Computed values

1. As2Ga3N (Cm): LDA volume 18.1 Å³/atom
2. Mg3O5Si (P4/nmm): PBE volume 10.7 Å³/atom
3. aurostibite (AuSb2): PBEsol volume 24.7 Å³/atom [lab value: volume 24.60 Å³/atom (diffraction)]
4. Sc3Al2InN6 (Pmm2): SevenNet-l3i5 (machine-learned potential) volume 10.9 Å³/atom
5. isoferroplatinum (FePt3): MEAM (force field) (remark: not the ground state) volume 14.2 Å³/atom [lab value: volume 14.42 Å³/atom (diffraction)]
6. BaCdFP (P4/nmm): r2SCAN volume 22.5 Å³/atom
7. 1T-PtSe2 (P-3m1): PBE+D3(BJ) volume 19.8 Å³/atom [lab value: volume 20.18 Å³/atom (diffraction)]
8. corundum O3V2: PBEsol volume 9.3 Å³/atom [lab value: volume 9.91 Å³/atom (diffraction)]
9. BiGaIn2Sb2 (Imm2): PET-MAD-S 1.6 (machine-learned potential) volume 34.0 Å³/atom
10. BC8 Sn: PBEsol volume 31.2 Å³/atom [lab value: Sn (I41/amd): volume 27.06 Å³/atom (298 K, diffraction)]
11. Al3N6Sc2Y (P2/m): PET-MAD-S 1.6+D3(BJ) (machine-learned potential) volume 10.8 Å³/atom
12. ordered ZnS0.6Se0.4 (R3m): SevenNet-0 (machine-learned potential) volume 21.6 Å³/atom